DFT results

HfZr2C2N [P3m1] by PET-OMAD-S (machine-learned potential) → volume 12.3 Å³/atom
Ge2TeS [P4/mmm] by CHGNet 0.3.0 (machine-learned potential) → volume 24.0 Å³/atom
zinc-blende GaSb [F-43m] by r2SCAN meta-GGA → volume 28.9 Å³/atom
PTO [P4mm], (001) biaxial strain, ε = +2.4% by DFT (PBEsol) → volume 12.6 Å³/atom; vs experimental value: unstrained PbTiO3 (P4mm): volume = 12.62 Å³/atom (298 K, diffraction)
Zr2PtNiSi4 [Pm], (001) biaxial strain, ε = -2% by PET-OMat-S (machine-learned potential) → volume 15.0 Å³/atom
Mg7La [P4/mmm], (001) biaxial strain, ε = -2% by DFT (PBEsol) → volume 24.2 Å³/atom
wurtzite ZnTe [P63mc], -1% uniaxial strain along [0001] by r2SCAN meta-GGA → volume 28.4 Å³/atom; vs experimental value: unstrained ZnTe (P63mc): volume = 27.59 Å³/atom (diffraction)
PdSi [P63/mmc] by PW91 → volume 16.1 Å³/atom; vs experimental value: PdSi (Pnma): volume = 14.65 Å³/atom (diffraction)
HfTaC2 [Cm] by r2SCAN meta-GGA → volume 11.7 Å³/atom
SnGe9Si6 [P3m1] by DFT (PBE) → volume 23.2 Å³/atom
stannite Cu2HgGeS4 [I-42m], (001) biaxial strain, ε = -1% by r2SCAN meta-GGA → volume 19.8 Å³/atom; vs experimental value: unstrained Cu2HgGeS4 (I-42m): volume = 19.84 Å³/atom (diffraction)
AuCu4Al5 [C2/m] by PET-OMat-S (machine-learned potential) → volume 14.7 Å³/atom
CaBGeC [P4/nmm] by DFT (PBEsol) → volume 14.8 Å³/atom
K4SbTaO6 [P3], uniaxial strain ∥ [0001]: -3% by DFT (PBE) → volume 17.3 Å³/atom
WMoO6 [Pm] by DFT-LDA → volume 11.8 Å³/atom
In3AlSb3As [Pmmm], +0.8% uniaxial strain along [100] by DFT (PBE) → volume 26.5 Å³/atom